Calculated properties

ferroelectric orthorhombic ZrO₂ was studied in HSEsol, where its theoretical lowest direct band-gap energy E_dir equals 5.613 eV. When ZrO2 (monoclinic, P21/c) is measured, the smallest direct gap is 5.3 eV (electron energy loss spectroscopy).
Within PBEsol0, CaFCl (space group P4/nmm, #129) ((001) plane strained biaxially by +1.5%) is found to have a theoretical lowest direct band-gap energy E_dir of 7.830 eV.
spinel CdGa₂O₄ (space group Fd3̄m, #227) was studied in LDA, where its theoretical lowest direct band-gap energy E_dir equals 1.729 eV. When CdGa2O4 (Fd-3m) is measured, the band gap is 3.5 eV (powder, diffuse reflectance).
Within SCAN, LiBiHf2O6 (space group C2/m) (+1.6% biaxial strain in the (001) plane) is found to have a theoretical lowest direct band-gap energy E_dir of 3.511 eV.
Within HSE06@PBE, HgBeS₂ (space group P3m1, #156) is found to have a theoretical lowest direct band-gap energy E_dir of 1.807 eV.
Li₃Sb (space group Fm3̄m, #225) was studied in GLLB-SC, where its theoretical lowest direct band-gap energy E_dir equals 3.317 eV. Experimentally, Li3Sb (Fm-3m) has a smallest direct gap of 3.1 eV (film, optical).
Sr₂InTaO₆ (space group C2/m, #12) ((100) plane strained biaxially by +3%) was studied in TPSS, where its theoretical lowest direct band-gap energy E_dir equals 3.686 eV. Measurements on unstrained Sr2InTaO6 (P21/c) find a band gap of 3.84 eV (powder, diffuse reflectance).
Within HSE06@PBE, B₃P₂As (space group Cm, #8) is found to have a theoretical lowest direct band-gap energy E_dir of 2.103 eV.
wurtzite AlSb (sheared by +3% between the [11̄00] and [0001] axes) was studied in B3LYP, where its theoretical lowest direct band-gap energy E_dir equals 2.172 eV. Measurements on unstrained AlSb (F-43m) find a smallest direct gap of 2.3 eV.
Sr₂TiSnO₆ (space group I4/m, #87) (same cell size and shape as Sr₂ZrSnO₆) was studied in LDA+U, where its theoretical lowest direct band-gap energy E_dir equals 2.531 eV.
Bi₄PO₄I (space group C2/m, #12) was studied in PBEsol, where its theoretical lowest direct band-gap energy E_dir equals 0.258 eV.
Within r2SCAN, ordered In₀.₆Ga₀.₄P₀.₄As₀.₆ (space group R3m, #160) ((0001) plane strained biaxially by +0.5%) is found to have a theoretical lowest direct band-gap energy E_dir of 0.273 eV.
Within GW (G0W0@PBE), Zn4SSe2Te (space group P3m1) is found to have a theoretical lowest direct band-gap energy E_dir of 1.215 eV.
Within PBE, WO3 (space group P-421m) is found to have a theoretical lowest direct band-gap energy E_dir of 1.314 eV. Experimentally, WO3 (P21/c) has a smallest direct gap of 3.5 eV (direct optical gap, photoelectrochemical).
Ge3N2P2 (space group P21/m) was studied in HSE03, where its theoretical lowest direct band-gap energy E_dir equals 1.452 eV.
SnSi₂ (space group Imm2, #44) (sheared by +1.12% between the [010] and [001] axes) was studied in PBE, where its theoretical lowest direct band-gap energy E_dir equals 0.661 eV.
Within PBE, ordered Ga₀.₅Al₀.₅P₀.₇₅As₀.₂₅ (space group Amm2, #38) (uniaxial strain ε = +1.2% along [010]) is found to have a theoretical lowest direct band-gap energy E_dir of 1.415 eV.
cubic BaCl₂ (uniaxial ε_[001] = +1.5%, ε⊥ = 0) was studied in B3PW91, where its theoretical lowest direct band-gap energy E_dir equals 7.380 eV.
Within HSE06, Pb3S2Se (space group P-3m1) is found to have a theoretical lowest direct band-gap energy E_dir of 0.475 eV.
BaSrZr2O6 (space group Amm2) (-1.2% uniaxial strain along [001]) was studied in HSE06, where its theoretical lowest direct band-gap energy E_dir equals 5.137 eV.
cubic SrTiO₃ was studied in PW91, where its theoretical lowest direct band-gap energy E_dir equals 2.184 eV. In the lab, it shows a smallest direct gap of 3.75 eV (cubic perovskite, Γ-Γ).
A 2D slab of ordered MgI₁.₂₅Br₀.₇₅ was studied in HSE06@PBE, where its theoretical lowest direct band-gap energy E_dir equals 4.700 eV.
Within WC, SrPbCl₄ (space group R3̄m, #166) (uniaxial strain ε = +4.5% along [112̄0]) is found to have a theoretical lowest direct band-gap energy E_dir of 4.171 eV.
A 2D slab of ordered Sn₀.₅Ge₀.₅Se₁.₂₅S₀.₇₅ (biaxial strain ε∥ = +1.2%) was studied in GLLB-SC, where its theoretical lowest direct band-gap energy E_dir equals 1.071 eV.
Al₃PAs₂ (space group I4̄m2, #119) was studied in WC, where its theoretical lowest direct band-gap energy E_dir equals 1.741 eV.
Within HSE06@PBE, K₆CdTe₄ (space group P6₃mc, #186) is found to have a theoretical lowest direct band-gap energy E_dir of 2.314 eV. Experimentally, it has a band gap of 2.51 eV (powder, optical).
InAl4GaN6 (space group P3m1) was studied in PBE, where its theoretical lowest direct band-gap energy E_dir equals 1.629 eV.
Within HSE06@PBE, 4H-SiC ((0001) plane strained biaxially by +1.5%) is found to have a theoretical lowest direct band-gap energy E_dir of 4.400 eV. Experimentally, unstrained SiC (cubic, F-43m) has a smallest direct gap of 6.0 eV (300 K).
Within HSE06, ordered SrHf₀.₅Zr₀.₅O₃ (space group Amm2, #38) is found to have a theoretical lowest direct band-gap energy E_dir of 5.533 eV.
AuCu₃O₂ (space group R3̄m, #166) (pressure: 2.5 GPa) was studied in HSE03, where its theoretical lowest direct band-gap energy E_dir equals 1.575 eV.
zinc-blende CdSe was studied in HSE06@PBE, where its theoretical lowest direct band-gap energy E_dir equals 1.329 eV. When it is measured, the band gap is 1.7 eV (zincblende, 300 K).
KNO3 phase IV (space group Pnma) was studied in HSE06@PBE, where its theoretical lowest direct band-gap energy E_dir equals 4.982 eV.